compound, space group, theory, remark, magnetic moment per atom [μ_B/atom], measured
Sr15LaBi12Br4, Im-3m, LDA, -, 0.00, -
VFe6Co, I4/mmm, r2SCAN, -, 1.87, -
Gd5 O12 Sc3, "P1̄, No. 2", r2SCAN, the magnetic order is undecided, 0.35, -
Nb4 Sc1 Te4, "I4/m, No. 87", r2SCAN+rVV10, -, 0.00, -
Be3 Se4 Zn1, "I4̄2m, No. 121", HSE06, -, 0.00, -
Sb1 Se3 Si1, "P2₁/c, No. 14", HSE06+D3, -, 0.00, -
Cs2 Ni2 O3, "C2/m, No. 12", r2SCAN, the magnetic order is undecided, 0.00, -
Ir1 Os1 Re6, "P3̄m1, No. 164", r2SCAN, -, 0.00, -
V-phase Sc₂AlSi₂, -, r2SCAN, -, 0.00, -
As3 Cl4 Ga3 Ge2 H4, "P3m1, No. 156", r2SCAN+rVV10, -, 0.00, -
Be1 Te2 Zn1, "Pna2₁, No. 33", r2SCAN+rVV10, -, 0.00, -
Al1 As1 Si4, "Pmn2₁, No. 31", r2SCAN, -, 0.00, -
Ta2VN3, P-62m, r2SCAN, -, 0.00, -
Bi4 Ca3 Sc4, "Immm, No. 71", r2SCAN, -, 0.00, -
Cs3NaRe2N6, Cc, r2SCAN, -, 0.00, -
L12-ordered CoPt₃, -, r2SCAN, -, 0.77, saturation moment per atom 0.61 μB
Ag6 Al4 Ba1 Ge2 O12, "C2/m, No. 12", r2SCAN, -, 0.00, -
Nb3 Sn2 Ta2 Ti1, "C2, No. 5", r2SCAN, -, 0.00, -
LiPtO(AsO4), P-1, r2SCAN, -, 0.00, -
cesium tantalate (CsTaO₃), "P2₁/c, No. 14", HSE06, -, 0.00, -
La2Pd11Ga3Th4O10, P4mm, r2SCAN, -, 0.00, -
Al28 P21 Si6, "P4̄m2, No. 115", r2SCAN, -, 0.00, -
ThSiH2, P3m1, r2SCAN, -, 0.00, -
Cl1 In1 Sb2 Se4, "C2/m, No. 12", r2SCAN+rVV10, -, 0.00, -
Ga1 O8 Ta1 Zr2, "P1̄, No. 2", r2SCAN, -, 0.00, -
silica (SiO₂), "Ia3̄d, No. 230", r2SCAN, -, 0.00, -
H1 N3 Na1, "P1, No. 1", HSEsol, -, 0.00, -
Ag1 In1 Sb2 Se4 Te2 Tl2, "C2/m, No. 12", r2SCAN, -, 0.00, -
Cd1 K2 P2 Zn1, "Pmma, No. 51", r2SCAN+rVV10, -, 0.00, -
Ge2 In1 Se1, "P3̄m1, No. 164", HSE06+D3, -, 0.00, -
Cu1 Na4 O3, "Immm, No. 71", r2SCAN+U, -, 0.00, -
Ga6 Li1 Na1 P8 Sn2, "P3m1, No. 156", r2SCAN+rVV10, -, 0.00, -